First-principles data

G₀W₀@r2SCAN gives tilasite (AsCaFMgO4) a theoretical fundamental band gap from G₀W₀ of 7.78 eV. r2SCAN gives spinel Se4Y2Zn a minimum anti-site pair energy of 1.44 eV. HSE06 gives BaO7Sn3 in P-62c a magnetization M of 0.0 μ_B/atom. r2SCAN predicts that the (211) face of B4VY in Pbam has a WF of 3.9 eV. r2SCAN predicts that MnNi12Sb3 in P4/mmm has a Wulff shape elongation of 1, a flatness of the equilibrium crystal habit of 1.07, an area-weighted mean surface energy from the Wulff construction of 1.52 J m⁻² and a nanoparticle formation energy (size 5 nm) of 0.036 eV atom⁻¹. r2SCAN+rVV10 predicts that CRe2SiY in Cmcm has an E_f of -0.5 eV atom⁻¹. r2SCAN gives La4O9Ra3 in Cc a modulus of rigidity (G) of 31 GPa and a Young's modulus E of 79 GPa. r2SCAN+D4 predicts that La4Ir2Te in R-3m has a cell volume per atom of 32 Å³ per atom. r2SCAN gives oxygen at an interstitial site (O_i) in STa6 in P-1 a binding energy of a single interstitial O atom of 3.86 eV, a relaxation volume of one O interstitial of 3.4 Å3 and a change in the cell's net magnetic moment due to a single oxygen interstitial of 0.00 μ_B. r2SCAN gives GdHg2Sn in P4/mmm a density ρ of 11.51 g/cc, an energy above the convex hull of competing phases of -7 meV/atom, a cohesive energy of the solid of 2.50 eV atom⁻¹ and a DOS at EF of 0.40 per eV per atom. r2SCANh gives AgCu15Ga16S16Te16 in P1 a theoretical bandgap of 1.6 eV. r2SCAN gives the (001) face of BaO11Zr5 in P21/c a surface energy σ of 1.1 J m⁻². r2SCAN+rVV10 predicts that KS2Zr in R-3m has an area-weighted mean surface energy from the Wulff construction of 0.50 J m⁻², a proportion of the equilibrium particle surface occupied by the dominant facet type of 92 %, a flatness of the equilibrium crystal habit of 1, a Wulff shape elongation of 1.09, a sphericity of the Wulff shape of 0.83 and a nanoparticle formation energy (size 5 nm) of -1.682 eV atom⁻¹. r2SCAN gives Cd3O2S in Cmc21 (remark: no self-trapped carrier was found) an EST (electron) of 0.00 eV and a self-trapping energy EST of an electron polaron on a metal or metalloid atom of 0.00 eV. r2SCAN+rVV10 gives F3Y in P-3c1 a cell volume per atom of 11 Å³ per atom. When F3Y (Pnma) is measured, the volume is 11.95 Å³/atom (diffraction). r2SCAN+rVV10 predicts that the (010) face of ordered MgSe0.8S0.2 in Immm has a surface energy σ of 0.5 J m⁻².